Computed values

formula; symmetry; case; lab value; functional; remark; result
ordered W0.75Mo0.25O3; P4mm; -; -; TPSS; doubtful: it includes the strain energy of another functional's geometry; formation energy -2.01 eV per atom
W2ZnCdO8; P2; +1.6% (100) biaxial strain, out-of-plane dimension fixed; -; PBEsol+U; doubtful; hole effective mass (harmonic mean over directions) 2.190 m_e
Al2Ga5P2As5; R3m; -1.5% strain applied along the [1-100] axis; -; PBE; -; "E(ε) − E(0) 1.925 meV/atom; uniaxial stress σ (positive in tension) -1.708 GPa"
GeSc2Se2Te2; R-3m; at p = 4 GPa; -; LDA; -; density of electronic states g(E) within roughly 0.2 eV on either side of the Fermi level 0.872 states/eV per atom
InAlPBi; R3m; -3% (0001) biaxial strain; -; MACE-MPA-0 (machine-learned potential); -; "E(ε) − E(0) 15.46 meV/atom; mean in-plane normal stress in the tension-positive convention -2.855 GPa"
In3PNSb; Imm2; -; -; PBE; -; atomic volume 25.3 A^3/atom
ZnCd2MgTe4; Cm; +1% (001) biaxial strain; -; PBE; -; "a-axis length 15.35 Å; b lattice parameter 4.626 Å; c 7.896 Å; density ρ 4.969 g/cm³; mean nearest-neighbour distance 2.774 Å; shortest Cd–X distance (X in the first shell) 2.847 Å"
BiLiK2Cl6; P4/mmm; -; -; r²SCAN; -; electron band mass 0.22 m_e
NbInO4; Cmmm; using the BiNbO4 cell parameters; -; PBEsol; -; electron band mass 0.42 m_e
MnAgRb2F6; Fm-3m; -1.6% strain applied along the [111] axis; -; PBEsol; -; atomic volume 15.7 A^3/atom
Ga6PAs5; Cm; -1.5% (001) biaxial strain; -; GFN1-xTB (tight binding); -; atomic volume 23.3 A^3/atom
TaP; P-6m2; +1.2% (0001) biaxial strain; unstrained TaP (I41md): highest zone-centre phonon 411 cm⁻¹ (single crystal, Raman at room temperature); r²SCAN; without LO-TO splitting; highest optical phonon frequency at Γ 363 1/cm
4H diamond (C); P63/mmc; -; C (Fd-3m): volume 5.67 Å³/atom (303 K, diffraction); AM05; -; atomic volume 5.6 A^3/atom
cubic perovskite ZrSrO3; -; +2% (111) biaxial strain; -; PBE; -; electron band mass 0.51 m_e
BiAgI4; Imma; +3% shear deformation between [100] and [001]; unstrained BiAgI4 (rudorffite, hexagonal setting, R-3m): band gap 1.72 eV (powder, UV-vis diffuse reflectance); PBE0@PBE; -; computed E_gap 2.68 eV
FeNi3; Pmmm; -; -; WC; -; computed E_gap 0.00 eV
CoRbP3O9; P-6c2; -; -; r²SCAN; -; computed Eg sampled on the k-grid (possibly larger than the full-zone gap, set to 0 when less than 0.1 eV) 0.00 eV
Ga6InAlP2As6; Cm; -; -; HSE06@PBE; -; computed E_gap 1.50 eV
GaB3P4; P-43m; -; -; GFN1-xTB (tight binding); -; "Hill-averaged shear modulus GH 78.86 GPa; isotropic Young's modulus in the Voigt–Reuss–Hill (VRH) scheme 195.1 GPa; elastic modulus C11 209.8 GPa; elastic modulus C12 80.55 GPa; elastic modulus C44 90.09 GPa"
ordered Sn0.2Si0.8C; P3m1; +2.25% shear deformation between [1-100] and [11-20]; -; r²SCAN; -; electron band mass 0.34 m_e
WOS; Cmmm; -; -; LAK; -; density of electronic states g(E) within roughly 0.2 eV on either side of the Fermi level 0.335 states/eV per atom
Hf2PbBaO6; Pmm2; -; -; SCAN; -; electron band mass 0.93 m_e
Ga2YLaO6; P4/mmm; -; -; revPBE; -; hole effective mass (harmonic mean over directions) 0.859 m_e
WNb2Ti3N6; Cmmm; -; -; PBEsol; -; density of electronic states g(E) within roughly 0.4 eV on either side of the Fermi level 0.486 states/eV per atom
AlGaIn2S6; P-6m2; -; -; PBEsol; -; atomic volume 20.6 A^3/atom
tetragonal TiBaO3; P4mm; uniaxial ε_[001] = +1.6%, ε⊥ = 0; unstrained TiBaO3 (P4mm): electron mass 6.5 m_e; PBE; -; electron band mass 0.67 m_e
Li2BiPO6; P4/m; at 6 GPa; -; PBE; -; atomic volume 10.4 A^3/atom
SnGeSi4; Imm2; -; -; GFN1-xTB (tight binding); without LO-TO splitting; highest optical phonon frequency at Γ 459 1/cm
Ni5AuSn2; Amm2; -1.5% uniaxial strain along [010]; -; PBEsol; -; computed E_gap 0.00 eV
MgSiNSb; P3m1; -1% strain applied along the [0001] axis; -; PBEsol; -; lowest zone-center optical phonon frequency (negative if imaginary) 113.2 1/cm
FeSe; P4/nmm; -; -; LDA; "not the ground state; doubtful"; "density of electronic states g(E) within roughly 0.2 eV on either side of the Fermi level 0.764 states/eV per atom; mean Fermi velocity ⟨vF⟩ 2.475 10⁵ m/s"
Pt4NaSb2; R-3m; -; -; r²SCAN; doubtful; density of electronic states g(E) within roughly 0.2 eV on either side of the Fermi level 0.503 states/eV per atom